- Ni₂AsSe₂, 2D slab, bilayer, 180° twist, Se on top of Se: LDA (VWN) density of states within about 0.2 eV of the Fermi level 0.554 states/eV per atom
- Ta3Ru (space group Cmcm): r²SCAN formation energy -0.27 eV per atom
- post-perovskite CaSnO₃: r²SCAN calculated band gap 3.33 eV [experimental value: CaSnO3 (orthorhombic perovskite, Pnma): band gap 4.4 eV]
- V₂Ru₃Ir₃ (space group R3̄m), superlattice with 2/2 periodicity: PBEsol volume 13.5 Å³ per atom
- Ca₆SiGeO₂ (space group P4/mmm), superlattice with 1/1 periodicity: SevenNet-0+D3(BJ) (machine-learned potential) volume 20.3 Å³ per atom
- Nb₄Co₆SiGe (space group P6̄m2), superlattice with 2/2 periodicity: r²SCAN volume 12.7 Å³ per atom
- hcp Ag (space group P6₃/mmc): LDA volume 16.4 Å³ per atom [experimental value: volume 17.81 Å³/atom (diffraction)]
- CoPd₃ (space group P6₃/mmc): optPBE-vdW density of states within about 0.4 eV of the Fermi level 1.394 states/eV per atom, spin polarisation near the Fermi level -61.90 %, largest spin moment on one atom 2.054 μB [experimental value: CoPd3 (alloy, Fm-3m): ordered moment 2 μB (for Co, neutron diffuse scattering)]
- TaRuCoAl (space group F4̄3m): MACE-MPA-0 (machine-learned potential) shear modulus (Hill average) 87.49 GPa, Young's modulus (Hill average) 234.8 GPa, elastic constant C11 313.7 GPa, elastic constant C12 213.7 GPa, elastic constant C44 127.3 GPa, highest zone-centre vibration of the computed cell 305.7 cm⁻¹
- IrCd₂Sn₂ (space group Aea2), superlattice with 1/1 periodicity: PBEsol density of states within about 0.4 eV of the Fermi level 0.519 states/eV per atom
- LaScZr₂P₄ (space group P2₁/m), superlattice with 2/2 periodicity: PET-OMat-S (machine-learned potential) bulk modulus 103 GPa
- 1T-SnSe2 (space group P-3m1): r2SCAN+D3(BJ) volume 26.3 Å³ per atom [experimental value: volume 25.73 Å³/atom (diffraction)]
- BaLu₂O₂ (space group I4/mmm): PBEsol density of states within about 0.4 eV of the Fermi level 0.570 states/eV per atom
- In₂As₂TeSSe₄ (space group P3m1), superlattice with 2/2 periodicity: r2SCAN+rVV10 density 5.702 g/cm³, mean distance to the nearest neighbour 2.686 Å, lattice constant a 3.906 Å, lattice constant c 37.69 Å, mean distance from S to its 6 nearest neighbours 2.797 Å, mean distance from Te to its 6 nearest neighbours 3.006 Å
- Al₃Ga₃N₃P₂As (space group Pm), superlattice with 1/1 periodicity: MS-PBEl density of states within about 0.4 eV of the Fermi level 0.029 states/eV per atom
- LaYCd₆ (space group P4/mmm), superlattice with 3/3 periodicity: HISS volume 24.0 Å³ per atom
- Co₈NiPd (space group Pmmm), superlattice with 1/1 periodicity: EAM (force field) bulk modulus 175 GPa
- FeMoCoPt (space group P4/mmm), 2 + 2 superlattice: BEEF-vdW (remark: doubtful) net magnetic moment 0.90 μB per atom
- HfGaSn₂ (space group I4/mmm): OFR2 density of states within about 0.4 eV of the Fermi level 0.582 states/eV per atom
- CdGeN₂ (space group I4̄2d): LAK mean electron effective mass 0.14 electron masses
- TiRhCu₂Ni₂ (space group P4̄m2), superlattice with 2/2 periodicity: r²SCAN (remark: doubtful: the average over energy may be far from the value at the Fermi level itself, and can even change the other way) density of states within about 0.4 eV of the Fermi level 0.835 states/eV per atom
- Sb₂S₂Te, 2D slab, bilayer, 180° twist, S on top of S: HSE12s electron affinity 4.75 eV
- LaTaFeSn2 (space group Cmmm), 2 + 2 superlattice: SevenNet-l3i5 (machine-learned potential) volume 22.8 Å³ per atom
- In₂Ga₂N₃As (space group P3m1): LDA density of states within about 0.4 eV of the Fermi level 0.082 states/eV per atom